Computed values

Formula & Symmetry & System & experimental value & Functional & Remark & Result \\
\hline
RbCo$_{3}$O$_{6}$ & - & (010) thin film, film thickness ~13 Å, plane indexed on the ordered lattice, Ir replacing the outermost Co atoms & - & HSE12 & - & largest spin moment on one atom 1.152 μB \\
Ba2LaRuO6 & P-1 & Ge substituting for O (site 2 of 3), 1 in 18 & - & r2SCAN & not the ground state & largest spin moment on one atom 1.553 μB \\
SiO$_{2}$ (silicon dioxide) & P1 & $\mathrm{Nb_{Si}}$ center (site 2 of 4), x_Nb = 12.5% & - & DD-RSH-CAM & doubtful: differences from other cells or methods may come from unequal k-meshes, smearings or other settings & largest spin moment on one atom 0.514 μB \\
Ba$_{2}$UNiO$_{6}$ & Fm$\bar{3}$m & - & - & mBEEF & - & largest spin moment on one atom 1.607 μB \\
Ga2Al2P3Sb & P3m1 & neutral Al-on-Sb antisite, 32-atom cell & - & LDA & - & largest spin moment on one atom 0.000 μB \\
Mg$_{2}$Cr$_{2}$O$_{7}$ & C2/m & - & - & LDA+U+SOC & - & largest spin moment on one atom 1.167 μB; largest orbital moment on one atom, in size 0.027 μB \\
V$_{3}$Se$_{4}$ & C2/m & (010) surface plane, 5.0 Å thick & - & HSE06 & not the ground state & largest spin moment on one atom 2.156 μB \\
TiTaO4 & P21/c & - & - & HSE12s & - & largest spin moment on one atom 0.766 μB \\
KCr$_{3}$S$_{5}$ & C2/m & - & - & TASK & not the ground state & largest spin moment on one atom 3.344 μB \\
Rb$_{2}$Mn$_{3}$O$_{4}$ & P$\bar{1}$ & - & - & PBEsol & not the ground state; doubtful: the moment doesn't fit the electron count, so bands are partly filled on this k-mesh & largest spin moment on one atom 4.021 μB \\
La$_{3}$NdTe$_{4}$Cl$_{4}$ & I4mm & - & - & PBEsol & - & largest spin moment on one atom 3.028 μB; energy of mixing from NdTeCl and LaTeCl in the P4/nmm structure -0.490 meV/atom \\
wurtzite-stannite Cu$_{2}$MnGeS$_{4}$ & - & - & ordered moment 4.3 μB (for Mn, neutron diffraction) & vdW-DF & - & largest spin moment on one atom 4.287 μB \\
Cs$_{2}$MoOF$_{5}$ & I4mm & (100) surface plane, 12.9 Å thick & - & HSE06 & - & largest spin moment on one atom 0.533 μB \\
Mg2VO4 & Fd-3m & - & - & HSE06 & - & largest spin moment on one atom 0.958 μB \\
Na$_{2}$LiIrCl$_{6}$ & R3 & neutral $\mathrm{H_{i}}$ center, 40-site supercell & - & r2SCAN & doubtful: the result may have an error that comes from the set-up or the analysis & largest spin moment on one atom 0.316 μB \\
NaMn3O6 & C2/m & (010) surface, 12.6 Å film & - & r2SCAN & - & largest spin moment on one atom 3.276 μB \\